Computed values

Task: estimate the r2SCAN+rVV10 result for SnPbCa3As2Se2 (space group P-3m1).
Answer: bulk modulus 46 GPa

Task: estimate the r2SCAN result for Hf4Au3Na2K3O12 (space group C2/m).
Answer: bulk modulus 92 GPa

Task: estimate the r2SCAN result for Al2Ni3Si3 (space group R-3m).
Answer: bulk modulus 168 GPa

Q: What does r2SCAN give for Hf8AuC4PBr7 (space group Cm)?
A: The bulk modulus is 57 GPa.

Q: What does r2SCAN give for Ti14Na3N18 (space group P-31m)?
A: The bulk modulus is 204 GPa.

Q: What does r2SCAN+U+rVV10 give for Zr2CuO5 (space group P-1)?
A: The bulk modulus is 160 GPa.

Q: What does r2SCAN+rVV10 give for CdCuAgGeSe4 (space group I-4)?
A: The bulk modulus is 62 GPa.

Q: What does r2SCAN give for koechlinite (MoBi2O6)?
A: The bulk modulus is 46 GPa.

Q: What does r2SCAN+U give for Ir2Mo3O12 (space group Pbcn)?
A: The bulk modulus is 50 GPa.

Task: estimate the r2SCAN result for ZnSiTeO6 (space group P4_2nm).
Answer: bulk modulus 225 GPa

Task: estimate the r2SCAN result for WBe2BaN4 (space group P31c).
Answer: bulk modulus 129 GPa

Q: What does r2SCAN+U give for Mo2WO6 (space group P4_2/mnm)?
A: The bulk modulus is 219 GPa.

Task: estimate the r2SCAN result for AlGa26NbTi8SrO5 (space group I4mm).
Answer: bulk modulus 122 GPa

Q: What does r2SCAN give for ZrScSi3Cl (space group Cmcm)?
A: The bulk modulus is 55 GPa.

Q: What does r2SCAN give for Ir3O8 (space group P2_1/c)?
A: The bulk modulus is 158 GPa.

Task: estimate the r2SCAN+U result for W3Sc7O20 (space group Cmmm).
Answer: bulk modulus 193 GPa

Q: What does r2SCAN+rVV10 give for Bi3CuZr2 (space group P-4m2)?
A: The bulk modulus is 88 GPa.

Q: What does r2SCAN give for ZrV2O7 (space group Pa-3)?
A: The bulk modulus is 77 GPa.
Experiment gives ZrV2O7 (Pa-3) a bulk modulus of 17 GPa (high-pressure synchrotron X-ray powder diffraction).

Q: What does r2SCAN give for Ba3PtZrS6 (space group C2/c)?
A: The bulk modulus is 48 GPa.

Q: What does r2SCAN+rVV10 give for NiCs2Te2S (space group P-1)?
A: The bulk modulus is 22 GPa.

Task: estimate the r2SCAN+rVV10 result for sodium peroxide (space group P-62m).
Answer: bulk modulus 60 GPa

Task: estimate the r2SCAN+D4 result for Lu2Te3 (space group Fddd).
Answer: bulk modulus 38 GPa

Q: What does r2SCAN+rVV10 give for Ru2BaSb2 (space group I4/mmm)?
A: The bulk modulus is 67 GPa.

Q: What does r2SCAN+rVV10 give for BiBa2KI2 (space group P4/mmm)?
A: The bulk modulus is 22 GPa.